Simulation summary

CHGNet 0.3.0 (machine-learned potential) run on HfWN2 (#187) finished: volume = 11.1 Å³/atom
PBEsol run on alpha-LiBO2 finished: volume = 9.3 Å³/atom [experiment: volume = 9.26 Å³/atom (diffraction)]
MACE-MPA-0 (machine-learned potential) run on InAlP2 (#115) finished: volume = 23.5 Å³/atom
PBEsol run on Nb2O5 (#25) finished: volume = 12.3 Å³/atom [experiment: Nb2O5 (C2/c): volume = 11.91 Å³/atom (diffraction)]
CHGNet 0.3.0 (machine-learned potential) run on CaCu5-type LaNi5 finished: volume = 14.2 Å³/atom [experiment: volume = 14.42 Å³/atom (diffraction)]
MACE-MPA-0 (machine-learned potential) run on MnWP2 (#187), at 3 GPa finished: volume = 13.0 Å³/atom
PBEsol+D3(BJ) run on Zn5S3Se2 (#160), at 1 GPa finished: volume = 19.6 Å³/atom
PET-OMat-S (machine-learned potential) run on Ge2Sb2Se2Te3 (#8) finished: volume = 30.8 Å³/atom
r2SCAN run on MnFeCo3Ni3 (#115), -2% biaxial strain in the (001) plane finished: volume = 11.0 Å³/atom
PET-OMat-S (machine-learned potential) run on InGa5PSb5 (#25) finished: volume = 29.4 Å³/atom
SevenNet-0 (machine-learned potential) run on Pb8Cd2S5Te5 (#8), +1% uniaxial strain along [100] finished: volume = 30.9 Å³/atom
LDA run on Fe3NiB2 (#42) finished: volume = 8.3 Å³/atom
PET-MAD-S 1.6 (machine-learned potential) run on SrMgOS (#160), at 4 GPa finished: volume = 16.9 Å³/atom
PBEsol run on InAuO (#67), at 9 GPa finished: volume = 16.9 Å³/atom
MACE-MPA-0 (machine-learned potential) run on Ga5AlAs6 (#21), +2% biaxial strain in the (001) plane finished: volume = 24.0 Å³/atom
PBE run on BaSrRu2O6 (#123) finished: volume = 12.8 Å³/atom
PBEsol run on In3GaN4 (#6), +2% biaxial strain in the (001) plane finished: volume = 14.7 Å³/atom
PET-OMAD-S (machine-learned potential) run on PtPd2NiSi4 (#6), +1% uniaxial strain along [010] finished: volume = 14.0 Å³/atom
r²SCAN+D3(BJ) run on zinc-blende GaP (F-43m) finished: volume = 20.3 Å³/atom [experiment: volume = 20.24 Å³/atom (diffraction)]
rev-vdW-DF2 run on Ti2S3Se (P3m1), -0.75% biaxial strain in the (0001) plane finished: volume = 19.2 Å³/atom
LDA run on NiPt (#187) finished: volume = 12.8 Å³/atom
PBE run on BaTi2O5 (C2/m) finished: volume = 13.1 Å³/atom [experiment: volume = 12.68 Å³/atom (diffraction)]
GFN1-xTB (tight binding) run on In5As4Sb (#8) finished: volume = 29.3 Å³/atom
RPBE run on NiSi (#216), at 12 GPa finished: volume = 15.7 Å³/atom [experiment: NiSi (Pnma) at ambient pressure: volume = 12.09 Å³/atom (diffraction)]
PET-OMat-S (machine-learned potential) run on TaNbC2 (P-6m2), +0.75% biaxial strain in the (10-10) plane finished: volume = 11.8 Å³/atom
PBE run on MgCdPb2O6 (#146) finished: volume = 13.5 Å³/atom
PBE run on Zn2InAl3O8 (Cm), -4.5% biaxial strain in the (100) plane finished: volume = 10.2 Å³/atom
PBE run on NiAuCu2In2 (P-6m2) finished: volume = 16.6 Å³/atom
SCAN run on HfSi2O6 (C2) finished: volume = 15.0 Å³/atom
PBEsol run on MoFe6Co (#187) finished: volume = 10.5 Å³/atom
PBEsol run on HfMoCSi (#160) finished: volume = 14.0 Å³/atom
MACE-MPA-0 (machine-learned potential) run on MgHfO3 (#161) finished: volume = 11.7 Å³/atom